Simulation summary

According to rVV10, ordered HfS1.5Se0.5 (space group Pm) ((100) plane strained biaxially by -0.75%) (remark: without LO-TO splitting) has a maximum zone-center phonon frequency (no LO-TO splitting) of 314 1/cm.
According to HSE06, CaMnSn (space group P4/nmm) (remark: not the ground state; without LO-TO splitting) has a maximum zone-center phonon frequency (no LO-TO splitting) of 199 1/cm.
Experimentally, unstrained HfO2 (P21/c) has a highest zone-centre phonon of 773 cm⁻¹ (Raman scattering). According to r2SCAN, HfO2 (space group Pca21) (-1% biaxial strain in the (001) plane) (remark: without LO-TO splitting) has a maximum zone-center phonon frequency (no LO-TO splitting) of 756 1/cm.
At the PBEsol level, Ga3B4As7 (space group R3m) (remark: without LO-TO splitting) shows a maximum zone-center phonon frequency (no LO-TO splitting) of 655 1/cm.
According to HSE06, Pd5Al (space group C2/m) (remark: without LO-TO splitting) has a maximum zone-center phonon frequency (no LO-TO splitting) of 235 1/cm.
According to HSE06, ordered CdSe0.2Te0.8 (space group R3m) ((0001) plane strained biaxially by -3%) (remark: without LO-TO splitting) has a maximum zone-center phonon frequency (no LO-TO splitting) of 189 1/cm.
As measured, unstrained SiS2 (bulk chain structure of edge-sharing tetrahedra, Ibam) has a highest zone-centre phonon of 630 cm⁻¹ (Raman). At the r2SCAN level, HP3-SiS2 (-0.5% [100] uniaxial strain) (remark: without LO-TO splitting) shows a maximum zone-center phonon frequency (no LO-TO splitting) of 547 1/cm.
According to MACE-MPA-0 (machine-learned potential), La3Ga2 (space group I4/mmm) (remark: doubtful: it relaxed to a cell whose proportions differ from the given one's by over 8%; without LO-TO splitting) has a maximum zone-center phonon frequency (no LO-TO splitting) of 123 1/cm.